First-principles data

PBE+D3(BJ) run on BaSr3F4I4, nanosheet finished: computed band gap E_g = 4.47 eV
DFT-r2SCAN run on WTi5C6 [P-1] finished: density of states within about 0.4 eV of the Fermi energy = 0.250 states/eV per atom
PBE+D3(BJ) run on BiSbTe3 [P21/m, monoclinic], nanosheet, 1 layer finished: E_vac − E_VBM = 5.09 eV
LAK run on Ba2YNbO6 [Fm-3m], (110) surface, 9.0 Å film finished: computed minimum direct energy gap = 2.496 eV; vs experiment: bulk Ba2YNbO6 (Fm-3m): band gap = 3.8 eV (powder, diffuse reflectance)
r2SCAN+D3(BJ) run on WS3 [P4/ncc] finished: cell volume per atom = 23.9 Å³/atom
DFT-PBEsol run on Cs4Au7Sn2 [R-3m, rhombohedral] finished: a-axis lattice constant = 6.858 angstrom, c-axis lattice parameter = 29.29 angstrom, ρ = 8.968 g cm⁻³, average nearest-neighbor distance ⟨d_NN⟩ = 2.945 angstrom, mean separation ⟨d⟩ between cesium and its 17 closest neighbors = 3.932 angstrom; vs experiment: a = 6.844, c = 29.233 Å (structure determination)
PBE+D3(BJ) run on ZrSnS4 [C2/m], sheet, 2 layers finished: E_vac − E_VBM = 6.52 eV
DFT (LDA) run on Nb3CN2 [R32], neutral Nb vacancy, 24-atom cell finished: mean radial shift ⟨Δr⟩ of the defect's first neighbours (negative if inward) = 0.127 angstrom, greatest distance moved by any host atom = 0.142 angstrom
DFT (LDA) run on HfCl4 [P2/c, monoclinic] finished: enthalpy of formation = -2.04 eV per atom; vs experiment: formation enthalpy = -237 kcal/mol, or -2.06 eV/atom (298 K)
DFT-PBE run on Cu2Sb, (001) thin film, about 12 Å thick, with Pb for the outermost Sb finished: average nearest-neighbor distance ⟨d_NN⟩ = 2.618 angstrom, thickness excluding van der Waals radii = 10.57 angstrom, distance from a substituent to the closest unsubstituted atom of the slab = 2.945 angstrom
DFT (LDA) run on 3R-MoSe2, nanosheet, 1 layer finished: hole effective mass (harmonic mean over directions) = 0.657 m_e
HSE06@PBE run on Ge2SeTe [P21/m, monoclinic], nanosheet, 2 layers finished: computed minimum direct energy gap = 1.192 eV